DFT results

orthorhombic Ca<sub>3</sub>TaN<sub>3</sub> (#63), point defect Ar<sub>i</sub><sup>×</sup>, calculated in a cell of 28 atoms by DD-r²SCANH+SOC => computed largest spacing between adjacent energy levels near the Fermi level 1.385 eV, computed gap between the highest occupied and lowest unoccupied levels 1.385 eV
CdSiP<sub>2</sub> chalcopyrite, point defect Se<sub>Si</sub>, on 1 of 8 sublattice sites by TM => computed largest spacing between adjacent energy levels near the Fermi level 0.525 eV, computed gap between the highest occupied and lowest unoccupied levels 0.525 eV [expt.: undoped CdSiP2 (I-42d): band gap 2.2 eV]
orthorhombic CaYCuSTe<sub>2</sub> (#63), point defect Cl<sub>Te</sub>, on 1 of 12 sublattice sites by HSE06 => computed largest spacing between adjacent energy levels near the Fermi level 1.178 eV, computed gap between the highest occupied and lowest unoccupied levels 0.000 eV
HfGeSiN4 (Cm), Sn substituting for Hf (6-fold site), 1 in 4 by TASK => computed largest spacing between adjacent energy levels near the Fermi level 2.913 eV, computed gap between the highest occupied and lowest unoccupied levels 2.913 eV